Simulation summary

DFT-LDA gives Ga2AlBSb4 (space group P3m1, trigonal) (remark: without LO-TO splitting) a highest optical phonon frequency at Γ of 532 cm⁻¹.

PET-MAD-S 1.6 (machine-learned potential) gives rock-salt GaTe (space group Fm-3m) (+1.5% biaxial strain in the (001) plane) (remark: without LO-TO splitting) a highest optical phonon frequency at Γ of 98 cm⁻¹. As measured, unstrained GaTe (monoclinic layered, C2/m) has a highest zone-centre phonon of 280 cm⁻¹ (300 K, Raman spectroscopy).

DFT-LDA predicts that cubic BaOsO3 (remark: without LO-TO splitting) has a highest optical phonon frequency at Γ of 611 cm⁻¹.

r2SCAN meta-GGA predicts that NaAlAsH (space group P63mc, hexagonal) (uniaxial strain ∥ [11-20]: -2%) (remark: without LO-TO splitting) has a highest optical phonon frequency at Γ of 1674 cm⁻¹.

r2SCAN meta-GGA predicts that Al3AsSb2 (space group Pmm2, orthorhombic) (remark: without LO-TO splitting) has a highest optical phonon frequency at Γ of 358 cm⁻¹.

DFT (PBEsol) gives Ta2WCo intermetallic (space group Fm-3m, cubic) (remark: without LO-TO splitting) a highest optical phonon frequency at Γ of 202 cm⁻¹.

DFT (PBEsol) predicts that Rb2KInBr4 (space group P2/m) (+1% uniaxial strain along [001]) (remark: without LO-TO splitting) has a highest optical phonon frequency at Γ of 118 cm⁻¹.

r2SCAN meta-GGA predicts that coesite (silica) ((100) in-plane biaxial strain of +2.4%) (remark: without LO-TO splitting) has a highest optical phonon frequency at Γ of 1180 cm⁻¹. In the lab, unstrained SiO2 (P42/mnm) shows a highest zone-centre phonon of 966.2 cm⁻¹ (Raman).

r²SCAN+D3(BJ) predicts that A-type yttrium oxide ([0001], [11-20] shear strain component = +5.4%) (remark: without LO-TO splitting) has a highest optical phonon frequency at Γ of 524 cm⁻¹. Experimentally, unstrained Y2O3 (Ia-3) has a highest zone-centre phonon of 592 cm⁻¹ (powder, Raman).

DFT (PBEsol) predicts that Cs2RbMg3H9 (cesium rubidium magnesium hydride) (space group R-3m, rhombohedral) (uniaxial strain ∥ [11-20]: -1%) (remark: without LO-TO splitting) has a highest optical phonon frequency at Γ of 1287 cm⁻¹.

DFT-LDA predicts that In2TeS4 (space group C2/m, monoclinic) ((001) in-plane biaxial strain of -1.5%) (remark: without LO-TO splitting) has a highest optical phonon frequency at Γ of 351 cm⁻¹.

r2SCAN meta-GGA gives V2MoFe intermetallic (space group F-43m, cubic) (remark: doubtful; without LO-TO splitting) a highest optical phonon frequency at Γ of 284 cm⁻¹.

DFT (PBEsol) gives SrSe2 (strontium selenide) (space group C2/m, monoclinic) (remark: doubtful: the k-mesh, or the interpolation on it, may be too coarse; without LO-TO splitting) a highest optical phonon frequency at Γ of 169 cm⁻¹.

MACE-MPA-0 (machine-learned potential) predicts that YSc2Al6 (space group P6/mmm) (remark: without LO-TO splitting) has a highest optical phonon frequency at Γ of 391 cm⁻¹.

DFT (PBEsol) gives Ca3AuAl3Si2 (calcium gold aluminum silicide) (space group P-62m, hexagonal) (remark: without LO-TO splitting) a highest optical phonon frequency at Γ of 312 cm⁻¹.

SevenNet-l3i5 (machine-learned potential) predicts that TiPt2Ga (space group P63/mmc) (remark: without LO-TO splitting) has a highest optical phonon frequency at Γ of 217 cm⁻¹.

DFT-LDA predicts that Sr2HgGe (strontium mercury germanide) (space group Fm-3m, cubic) (remark: without LO-TO splitting) has a highest optical phonon frequency at Γ of 126 cm⁻¹.

DFT-LDA predicts that β-As2Te3 (space group R-3m) (-1.6% biaxial strain in the (0001) plane) (remark: without LO-TO splitting) has a highest optical phonon frequency at Γ of 206 cm⁻¹. Experimentally, unstrained As2Te3 (R-3m) has a highest zone-centre phonon of 198.3 cm⁻¹ (powder, 295 K, Raman scattering).

r2SCAN meta-GGA gives WC-type zirconium monotelluride (remark: without LO-TO splitting) a highest optical phonon frequency at Γ of 203 cm⁻¹.

MACE-MPA-0 (machine-learned potential) gives SrMgZn2Al2 intermetallic (space group P-3m1, trigonal) (remark: without LO-TO splitting) a highest optical phonon frequency at Γ of 246 cm⁻¹.

DFT (PBEsol) predicts that Al4P3Sb (space group I-42m) (remark: without LO-TO splitting) has a highest optical phonon frequency at Γ of 426 cm⁻¹.

HSE06 hybrid DFT gives TaNb5 intermetallic (space group C2/m, monoclinic) (remark: without LO-TO splitting) a highest optical phonon frequency at Γ of 189 cm⁻¹.

PET-MAD-S 1.6+D3(BJ) (machine-learned potential) predicts that SrY2O4 (space group Fd-3m) (remark: without LO-TO splitting) has a highest optical phonon frequency at Γ of 566 cm⁻¹.

r2SCAN meta-GGA gives HfPdAl2 (space group P4/mmm) (remark: without LO-TO splitting) a highest optical phonon frequency at Γ of 330 cm⁻¹.